DFT (LDA) predicts that SbO in P-3m1 has a density of states within about 0.4 eV of the Fermi energy of 0.242 states/eV per atom.
In experiments on CdGeP2 (I-42d), the band gap is 1.8 eV. B1WC predicts that chalcopyrite CdGeP2 in I-42d has a calculated VBM–CBM gap of 1.67 eV.
DFT-PBEsol predicts that the cesium magnesium silver telluride CsMgAgTe<sub>2</sub> in No. 119 has a softest optical mode frequency at q = 0 (negative if unstable) of 45.03 1/cm, a mean high-frequency relative permittivity of 6.354, an average κ<sub>L</sub> at 300 K of 0.725 W/mK, a κ<sub>L</sub> perpendicular to c at 300 K of 0.892 W/mK, a c-axis phonon thermal conductivity κ<sub>ph</sub> at T = 300 K of 0.391 W/mK and an average lattice thermal conductivity of the isotopically pure crystal at 300 K of 0.734 W/mK.
PET-OMAD-S (machine-learned potential) gives In3AuAs4 in I-42m a formation energy of -0.01 eV atom⁻¹.
DFT (r2SCAN) gives NiSbO<sub>2</sub> in No. 20 (ε_[100] = +3%, uniaxial) a lattice constant a of 5.327 angstrom, a b of 8.528 angstrom, a c lattice constant of 4.849 angstrom, a density of 6.405 g cm⁻³, a ⟨d<sub>NN</sub>⟩ of 2.016 angstrom and a shortest center-to-vertex distance in the O coordination polyhedron of 2.013 angstrom.
DFT-PBEsol predicts that ordered LiScSe<sub>1.5</sub>Te<sub>0.5</sub> in No. 5 has an incompressibility of 30 GPa.
BEEF-vdW gives ordered ZnS<sub>0.25</sub>Se<sub>0.5</sub>Te<sub>0.25</sub> in No. 121 (ε_[001] = -1%, uniaxial) a volume of 24.4 Å3/atom.
DFT-PBEsol predicts that the calcium nickel silver silicide CaNiAgSi<sub>2</sub> in No. 119 (remark: without LO-TO splitting) has a highest optical phonon frequency at Γ of 403 1/cm.
DFT (r2SCAN) gives Mg<sub>2</sub>HfGe<sub>3</sub>O<sub>10</sub> in No. 8 a calculated VBM–CBM gap of 3.52 eV.
DFT (LDA) predicts that Ga<sub>6</sub>PAs<sub>5</sub> in No. 115 (remark: doubtful: it includes the strain energy of another functional's geometry) has a formation energy of -0.33 eV atom⁻¹.
DFT-PBEsol gives La<sub>3</sub>Y<sub>3</sub>Bi<sub>3</sub>Te<sub>2</sub>Se in No. 8 a volume of 30.6 Å3/atom.
DFT (r2SCAN) predicts that ordered BaZn<sub>0.75</sub>Hg<sub>0.25</sub>As in No. 1 (using the Ca<sub>4</sub>Zn<sub>3</sub>HgAs<sub>4</sub> cell parameters) (remark: without LO-TO splitting) has a highest optical phonon frequency at Γ of 245 1/cm.